DFT results

Zr3I5Cl (No. 11) / r²SCAN+rVV10 / volume 30.8 Å³/atom
BeH(BH4) (No. 24) / PBE / volume 8.9 Å³/atom
GdMgZn2 (No. 225) / r2SCAN / volume 19.9 Å³/atom
GdYCu2Te4 (No. 66) / r2SCAN / volume 29.4 Å³/atom
SrCu5Sb3 (No. 63) / r2SCAN / volume 19.7 Å³/atom
Mn9O8F2 (No. 5) / r²SCAN+U / volume 13.0 Å³/atom
LiBi2O5(OH) (No. 1) / r²SCAN+rVV10 / volume 12.5 Å³/atom
Ba2CrRuO6 (Fm-3m) / r²SCAN+rVV10 / volume 12.4 Å³/atom
KLaS2 (No. 166) / PBE / volume 29.5 Å³/atom [measured: volume 28.79 Å³/atom (300 K, diffraction)]
MnHgSn (No. 129) / r2SCAN / volume 21.8 Å³/atom
LiNi3FeO5 (No. 8) / r²SCAN+U / volume 9.0 Å³/atom
Te2S7 (C2) / r²SCAN+rVV10 / volume 27.4 Å³/atom
Pd2ZrGa (No. 225) / r2SCAN / volume 16.5 Å³/atom
SrO (No. 194) / HSE06 / volume 16.9 Å³/atom [measured: SrO (Fm-3m): volume 17.01 Å³/atom (diffraction)]
AgAsSe2 (No. 14) / r2SCAN / volume 24.2 Å³/atom [measured: AgAsSe2 (R-3m): volume 22.54 Å³/atom (diffraction)]
Ca2Mn2AsBr5 (No. 164) / r²SCAN+U+rVV10 / volume 28.1 Å³/atom
ScHf2B5C (No. 38) / r2SCAN / volume 9.6 Å³/atom
MgBeSi2N4 (No. 7) / r2SCAN / volume 9.5 Å³/atom
RbOH (No. 19) / r2SCAN / volume 15.8 Å³/atom
CrAsO4 (No. 63) / r2SCAN / volume 11.1 Å³/atom
Tl2HfS3 (C2/m) / r2SCAN / volume 26.6 Å³/atom
LiCo2AsO6 (No. 12), treated as non-magnetic / r²SCAN+U / volume 10.0 Å³/atom
KNa2GdBr6 (No. 4) / r²SCAN+rVV10 / volume 30.6 Å³/atom
Ir2Cu3Au3Be4 (No. 123) / r2SCAN / volume 12.3 Å³/atom